First-principles data

When Zr8Pt4Zn3Hg (space group Immm) (-1.5% biaxial strain in the (001) plane) is calculated with DFT (r2SCAN), the lattice parameter a is 6.279 Å, the b lattice parameter is 7.862 Å, the c is 12.05 Å, the ρ_calc is 10.65 g/cc, the ⟨d_NN⟩ is 2.873 Å and the shortest center-to-vertex distance in the Pt coordination polyhedron is 2.842 Å.

We ran DFT (PBEsol) on GaAl3P4 (space group Pmm2) (-0.75% biaxial strain in the (100) plane) and found that its lattice parameter a is 3.885 Å, its b lattice parameter is 7.673 Å, its c is 5.415 Å, its ρ_calc is 2.825 g/cc, its ⟨d_NN⟩ is 2.353 Å and its shortest center-to-vertex distance in the Ga coordination polyhedron is 2.350 Å.

We ran DFT (r2SCAN) on MnBaCO3F2 (space group P6_3/m) (ferromagnetically ordered) and found that its lattice parameter a is 4.915 Å, its c is 9.832 Å, its ρ_calc is 4.687 g/cc and its ⟨d_NN⟩ is 1.766 Å. When MnBaCO3F2 (P63/m) is measured, a = 4.912, c = 9.919 Å (diffraction).

When α-KrF2 (space group I4/mmm) is calculated with HSE06+D3, the lattice parameter a is 4.270 Å, the c is 6.584 Å, the ρ_calc is 3.369 g/cc, the ⟨d_NN⟩ is 1.878 Å, the shortest center-to-vertex distance in the F coordination polyhedron is 1.878 Å and the longest center-to-vertex distance in the F coordination polyhedron is 1.878 Å. Experimentally, it has a = 4.179, c = 6.489 Å (single crystal, 148 K, single-crystal X-ray diffraction). Experimentally, KrF2 (solid) has a density of 3.24 g/cm³.

We ran DFT (PBEsol) on CePtIn2 (space group Cmcm) and found that its lattice parameter a is 4.567 Å, its b lattice parameter is 10.48 Å, its c is 7.360 Å, its ρ_calc is 10.65 g/cc and its ⟨d_NN⟩ is 2.832 Å.

We ran DFT (PBEsol) on Ni3Pt5 (space group Cmmm) (ferromagnetically ordered) and found that its lattice parameter a is 7.395 Å, its b lattice parameter is 7.658 Å, its c is 3.791 Å, its ρ_calc is 17.81 g/cc and its ⟨d_NN⟩ is 2.615 Å.

We ran hybrid DFT (HSE06) on Al3Ga2InAs6 (space group P3m1) (under uniaxial strain of +0.8% in the [11-20] direction) and found that its lattice parameter a is 4.051 Å, its c is 20.01 Å, its ρ_calc is 4.562 g/cc, its ⟨d_NN⟩ is 2.474 Å, its shortest center-to-vertex distance in the As coordination polyhedron is 2.450 Å and its longest center-to-vertex distance in the As coordination polyhedron is 2.635 Å.

When Al2Ga3InAs2Sb4 (space group P1) is calculated with hybrid DFT (HSE06), the lattice parameter a is 7.417 Å, the b lattice parameter is 7.421 Å, the c is 7.428 Å, the ρ_calc is 5.039 g/cc, the ⟨d_NN⟩ is 2.546 Å and the shortest center-to-vertex distance in the Ga coordination polyhedron is 2.457 Å.